r²SCAN predicts that Ho2Os2Al (Immm) has a shear modulus G of 40 GPa and a Young's modulus E of 109 GPa.
the study of a defect in HSE06 (with r²SCAN's lattice and size correction) predicts that V on Lu's site in Lu3TaO7 (C2221) has a donor level below the CBM (HSE06) of 2.69 eV, an acceptor transition level of the defect above the valence band maximum (HSE06) of 3.75 eV and a distance of the deepest charge transition level from the closer band edge, calculated with HSE06 of 2.44 eV.
r²SCAN predicts that MnGaAl<sub>3</sub> (Imma, No. 74) has a calculated density of 4.33 g/cm³, a ΔE vs. competing phases of 99 meV per atom, an E<sub>coh</sub> of 3.45 eV/atom and a DOS at the Fermi level of 0.30 per eV per atom.
r²SCAN gives the K<sub>3</sub>Ta<sub>2</sub>O<sub>7</sub>(001) surface (I4/mmm, No. 139) a surface formation energy of 0.23 J m⁻².
an optimally tuned hybrid (PBE-based, with a spin-orbit correction) predicts that chalcopyrite lithium gallium ditelluride (I-42d, No. 122) has a computed optimally tuned hybrid-functional separation between the lowest direct gap and the fundamental gap of 0.42 eV.
r²SCAN+U gives an interstitial manganese atom (Mn<sub>i</sub>) in Ba<sub>2</sub>NiUO<sub>6</sub> (Fm-3m, No. 225) (remark: with the framework broken) a Mn binding energy (one added atom) of -1.94 eV.
r²SCAN+rVV10 predicts that the lithium beryllium silicate(110) surface (C222<sub>1</sub>, No. 20) has an electron affinity E<sub>ea</sub> calculated with a semilocal XC functional of 0.43 eV and an ionization potential (semilocal DFT) of 6.97 eV.
Experimentally, Zn3WN4 (Pmn21) has a band gap of 4.0 eV (powder, diffuse reflectance). G0W0 with spin-orbit coupling gives Zn<sub>3</sub>WN<sub>4</sub> (Pmn2<sub>1</sub>, No. 31) a computed VBM–CBM gap of 3.80 eV.
HSE predicts that Cd<sub>4</sub>ZnTe<sub>5</sub> (I-4, No. 82) has a magnetic moment per atom of 0.00 μB/atom.
r²SCAN predicts that GdFeSi (P4/nmm) has a calculated density of 7.45 g/cm³ and an E<sub>coh</sub> of 4.91 eV/atom.
r²SCAN predicts that Y4CO3 (P2/c) has a compression modulus of 149 GPa.
an optimally tuned hybrid (PBE-based) gives bismuth(III) fluoride (Pnma, No. 62) a tuned short-range Fock exchange fraction α of 35.5 % and a Wannier function spread (tuning orbital) of 0.59 Å².